When wurtzite GaP (P6_3mc, No. 186) is calculated with GGA-PBE, the calculated VBM–CBM gap is 1.27 eV. In the lab, GaP (wurtzite, P63mc) shows a band gap of 2.13 eV (nanostructure, 4 K).
When SbSe (Fm-3m, No. 225) is calculated with GGA-PBE, the calculated VBM–CBM gap is 0.00 eV.
We ran GGA-PBEsol on WCo (R-3m, No. 166) and found that its calculated VBM–CBM gap is 0.00 eV.
We ran GLLB-SC on SnSiC2 (P3m1, No. 156) and found that its calculated VBM–CBM gap is 1.65 eV.